Calculated properties

Task: estimate the PBE result for CuSe2 (Pa-3).
Answer: volume 19.6 Å³/atom
In experiments on CuSe2 (Pnnm), the volume is 19.43 Å³/atom (diffraction).

Task: estimate the PBEsol result for Sc3InN4(100) surface (No. 139) (4.5 Å thick film).
Answer: ionization energy 3.99 eV

Task: estimate the r2SCAN result for CoNi2PdSi8 (No. 25).
Answer: energy of formation -0.33 eV/atom

Q: What does LDA give for a (100) film of TiNiSi2 (approximately 8 Å thick, indexed in the unit cell of the ordered structure)?
A: The density of states within about 0.2 eV of the Fermi level is 0.457 states/eV per atom.

Task: estimate the r2SCAN result for beta-tin-type indium monoantimonide(100) surface (14.9 Å thick film).
Answer: surface energy 0.42 J/m2

Q: What does PET-OMAD-S (machine-learned potential) give for SnZnSe2 (No. 160) (remark: doubtful: it includes the strain energy of another functional's geometry)?
A: The energy of formation is -0.39 eV/atom.

Q: What does SevenNet-l3i5 (machine-learned potential) give for Hf4Zr3ScSi4Ge4 (No. 8)?
A: The bulk modulus is 130 GPa.

Task: estimate the PBEsol result for a Ga_In^× center (site 1 of 2) in InGa2AsSb2 (No. 8) (36 atoms/cell).
Answer: calculated gap between filled and empty levels 0.000 eV